In the lab, HgTe (F-43m) shows a volume of 33.70 Å³/atom (diffraction).
Q: What does PET-OMat-S (machine-learned potential) give for mercury telluride (HgTe) in I-4m2?
A: The volume is 28.7 Å³ per atom.

Experiment gives KInTe2 (I4/mcm) a volume of 33.78 Å³/atom (296 K, diffraction).
Task: estimate the MACE-MPA-0 (machine-learned potential) result for KInTe2 in I4/mcm.
Answer: volume 37.1 Å³ per atom

Q: What does SevenNet-l3i5+D3(BJ) (machine-learned potential) give for ordered Ga0.5Al0.5N in P3m1?
A: The volume is 10.9 Å³ per atom.

Task: estimate the PBEsol result for LaYTa2O8 in P1.
Answer: volume 12.1 Å³ per atom

Task: estimate the PBEsol result for cerium nickel borocarbide (CeNi2B2C) in I4/mmm.
Answer: volume 10.9 Å³ per atom

Q: What does PBEsol give for SiCO4 in C222_1?
A: The volume is 10.2 Å³ per atom.

Measurements on SrIn2P2 (P63/mmc) find a volume of 25.86 Å³/atom (90 K, diffraction).
Q: What does PBEsol give for SrIn2P2 in P6_3/mmc?
A: The volume is 25.7 Å³ per atom.

Task: estimate the PBE+D3 result for ordered Mg0.4Zn0.6Te in R3m.
Answer: volume 31.3 Å³ per atom

Q: What does PET-MAD-S 1.6 (machine-learned potential) give for SrHfPt2Bi2 in R3m?
A: The volume is 26.2 Å³ per atom.

Task: estimate the PET-OMat-S+D3(BJ) (machine-learned potential) result for bismuth telluroiodide (BiTeI) in P6_3mc.
Answer: volume 37.3 Å³ per atom

Q: What does PBEsol give for AgCu2 in P-3m1?
A: The volume is 13.3 Å³ per atom.

Experiment gives ScB2 (P6/mmm) a volume of 10.08 Å³/atom (diffraction).
Task: estimate the PBEsol result for AlB2-type ScB2 in P6/mmm.
Answer: volume 9.8 Å³ per atom

Task: estimate the r²SCAN result for Si3GeCSn in Cm.
Answer: volume 18.9 Å³ per atom

Task: estimate the PBE+D3 result for Cd2SbPS6 in Cm.
Answer: volume 23.5 Å³ per atom

Q: What does PET-OMat-S (machine-learned potential) give for SnSi2Ge3 in P3m1?
A: The volume is 24.4 Å³ per atom.

Task: estimate the PBE result for Mg9Zn2CdO12 in C2/m.
Answer: volume 10.1 Å³ per atom